r²SCAN+D3(BJ) run on ZrSe3 (P21/m), atomically thin sheet, N = 2 layers finished: VBM depth below vacuum = 5.60 eV
GGA-PBEsol run on Au2Ag5PdIn2 (Pm) finished: formation enthalpy = -0.04 eV per atom
r²SCAN+D4 run on AlCl3 (C2/m), atomically thin sheet, N = 4 layers finished: cleavage energy = 0.16 J/m²
LDA run on (100)-oriented HgTe surface (I-4m2), 11.8-Å-thick slab (remark: doubtful: it includes the strain energy of another functional's geometry) finished: E_surf = 0.28 J/m²
GGA-PBEsol run on Al2NP (R-3m) finished: Debye temperature derived from elastic moduli = 585.4 K
GGA-PBE run on FeSe (P4/nmm), sheet, 2 layers (remark: doubtful) finished: WF = 4.33 eV; vs lab value: FeSe (P4/nmm): work function = 5.05 eV (on the (001) face, by laser photoemission, on a cleaved crystal)
RPBE run on Hf2SnS5O, sheet (remark: doubtful: it includes the strain energy of another functional's geometry) finished: enthalpy of mixing from the two-dimensional end members Hf2SnS6 and Hf2SnO6 of the same structure type = 40.49 meV atom⁻¹
HSE06@PBE run on In2GaAlN4 (I-4), neutral Al-on-Ga antisite, 32-atom cell finished: theoretical largest gap near EF = 1.947 eV, theoretical energy gap between occupied and unoccupied states = 1.947 eV
GGA-PBE run on (001)-oriented rock-salt MgS surface (Fm-3m), 15.5-Å-thick slab finished: theoretical energy gap = 2.84 eV
LDA run on Ti2TaNi6Pt3 (Pmm2), copper incorporated on the nickel sublattice (Cu_Ni) (site 6 of 6), 16.7% Cu substitution finished: lattice parameter a = 3.730 Å, b-axis length = 3.710 Å, cell length c = 10.92 Å, avg. dopant–NN distance (12 neighbors) = 2.630 Å, relative change in mean atomic volume = 1.135 %
GGA-PBEsol run on LaRu2Si2 (I4/mmm), antimony incorporated on the silicon sublattice (Sb_Si), 25% Sb substitution finished: DOS near EF (about ±0.4 eV) = 0.484 states/eV per atom
GGA-PBEsol run on (100)-oriented Ga3As2Sb surface (Imm2), 6.2-Å-thick slab finished: E_surf = 0.66 J/m²
r²SCAN run on (110)-oriented Mg2SSe surface (P4/mmm), 13.3-Å-thick slab finished: VBM depth below vacuum = 5.66 eV
GGA-PBE run on TaVNbWO8 (Imm2) (remark: doubtful: it includes the strain energy of another functional's geometry) finished: formation enthalpy = -2.37 eV per atom
MS2 run on Pb2ZrTiO6 (I4mm) finished: theoretical energy gap = 2.38 eV
GGA-PBE run on In3AsP2 (P4mm) finished: DOS near EF (about ±0.4 eV) = 0.382 states/eV per atom